Simulation summary

We ran r²SCAN on a dilute Ag dopant in alpha-tungsten carbide and found that its ΔH_sol(Ag on W site) is 5.44 eV, its solution energy of Ag on the W site at saturation is 5.44 eV, its volume change per Ag atom substituting for W is 2.7 Å3 and its binding energy E_bind of the Ag–vacancy pair (Ag on the W sublattice) is 1.38 eV.
When Lu2Sn2O7 (Fd-3m) is calculated with the study of doping limits (r²SCAN, against HSE06's band edges), the E_CBM − E_pin for n-type doping is 0.45 eV, the lowest Fermi level attainable by p-type doping, referenced to the VBM is 1.14 eV and the doping limit (lesser of n-type and p-type) is 0.45 eV.
We ran r²SCAN+rVV10, against HSE06's band edges on O_i in HgMgTe2 (R3m) and found that its energy of the defect's acceptor level (E_VBM = 0) is 0.66 eV and its deepest defect energy level (above the VBM or below the CBM, whichever is closer) is 0.36 eV.
We ran HSE06 on N36VW18Zn17 (P-3m1) and found that its theoretical electronic band gap is 1.0 eV.
When BeCN2 (I-4m2) is calculated with the study of doping limits (r²SCAN, against HSE06's band edges), the E_CBM − E_pin for n-type doping is 1.47 eV, the lowest Fermi level attainable by p-type doping, referenced to the VBM is 0.64 eV and the larger of the doping-limit offsets E_C − E_lim(n) and E_lim(p) − E_V is 1.47 eV.
We ran r²SCAN on Zr4SiC3 (P63/mmc) and found that its average volume per atom is 15 Å3/atom.
We ran r²SCAN on a dilute S dopant in Co3NiSi8 (Pm-3m) and found that its enthalpy of solution of S is 0.83 eV, its E_sol(S) at the solubility limit is 1.82 eV and its ΔV per S atom is 1.0 Å3.
We ran r²SCAN+rVV10 on the Br2GaLa3Se(001) surface (P4/mmm) and found that its surface energy is 0.5 J m⁻².
We ran HSE06 on CdCuGaS3 (I-42d) and found that its theoretical electronic band gap is 1.9 eV.
When the CaMgPd(100) surface (Pnma) is calculated with r²SCAN, the electron work function is 2.7 eV.
When O4SnZr (Cmmm) is calculated with GLLB-SC, the electronic band gap (DFT, GLLB-SC) is 4.79 eV.
When B2CaGe2O8 (P-1) is calculated with r²SCAN+rVV10, the formation energy from the elements is -2.4 eV per atom.
When the In4O9Sc2(01-11) surface (P-3c1) is calculated with r²SCAN, the surface energy is 1.5 J m⁻².
When the WC-type molybdenum mononitride(10-10) surface is calculated with r²SCAN (remark: on the Mo side of (10−10), next to Mo), the r²SCAN barrier height E_b for dissociative chemisorption of gaseous CH4 is 0.70 eV, the r2SCAN energy of CH4 fragments coadsorbed on neighboring sites is -0.27 eV and the r2SCAN saddle-point energy for CH4 dissociation is 0.70 eV.
We ran r²SCAN+U on trirutile Cr2O6W and found that its OH adsorption free energy is 1.02 eV, its OER overpotential is 0.50 V and its ΔG(OH* → O*) is 1.28 eV.
When Bi3Sc4Se (R-3m) is calculated with r²SCAN, the B_0 is 68 GPa.
We ran r²SCAN+rVV10 on the (0001) surface of BiSnTe3 (P-31m) and found that its valence band maximum below the vacuum level is 5.1 eV.
We ran r²SCAN on Pd2Zn5 (C2/c) and found that its crystal density is 9.12 g/cm3, its energy above the convex hull of competing phases is 33 meV/atom, its atomization energy per atom is 2.60 eV per atom and its Fermi-level density of states is 0.28 per eV per atom.
When the GaMgTb(21-31) surface (P-62m) is calculated with r²SCAN+rVV10, the surface energy is 1.4 J m⁻².
We ran RPBE on the (110) surface of MnGa4 (Im-3m) and found that its DFT-RPBE adsorption energy E_ads of H is -0.24 eV, its adsorption energy of OH calculated with the RPBE functional is -0.49 eV and its DFT-RPBE adsorption energy of atomic hydrogen minus that of OH is 0.25 eV.
We ran r²SCAN (on a learned potential's structures, which DFT didn't relax again where its forces were small, with any size correction from that potential's own relaxations) on Li2Mn3O7 (P-1) (remark: here with no correction for the supercell's size) and found that its activation energy for oxygen migration by the vacancy mechanism along the most favourable path is 1.96 eV.
When N2NaTa (P2/c) (non-spin-polarized) is calculated with r²SCAN, the formation energy from the elements is -1.1 eV per atom.
When orthorhombic BeSiN2 (Pna21) is calculated with DD-r²SCANH, the minimum direct energy gap less the fundamental gap with the dielectric-dependent hybrid DD-r²SCANH is 0.17 eV.
When Ni6SnSi (P4/mmm) is calculated with r²SCAN, the shear elastic modulus is 94 GPa and the Young's modulus is 246 GPa.
When the MnRuSb6(100) surface (C2/m) (slab: large) is calculated with RPBE, the adsorption energy of CO calculated with the RPBE functional is -0.82 eV.
We ran r²SCAN on lithium antimonate (R-3) and found that its average volume per atom is 11 Å3/atom. When LiSbO3 (Pnna) is measured, the volume is 10.78 Å³/atom (diffraction).
We ran r²SCAN+rVV10 on the chalcopyrite zinc tin phosphide(110) surface and found that its surface energy is 1.0 J m⁻².
We ran r²SCAN on CoGe3Ni12 (P4/mmm) and found that its formation energy from the elements is -0.2 eV per atom.
We ran LDA on the CaGa5(21-30) surface (P6/mmm) and found that its surface energy is 0.6 J m⁻².
When BiCl6Tb (Amm2) is calculated with r²SCAN+rVV10, the shear elastic modulus is 17 GPa and the Young's modulus is 43 GPa.
When O5Pb3Ti (P2_1) is calculated with r²SCAN+rVV10, the crystal density is 8.01 g/cm3, the energy above the convex hull of competing phases is 46 meV/atom and the atomization energy per atom is 5.10 eV per atom.
We ran HSE06, as a correction to r²SCAN+rVV10 on the (10-11) surface of CaZn2As2 (P-3m1) (remark: about 0.4 eV more on a face of like energy) and found that its ionization energy (HSE06) is 3.99 eV and its HSE06 electron affinity of the most stable surface is 2.71 eV.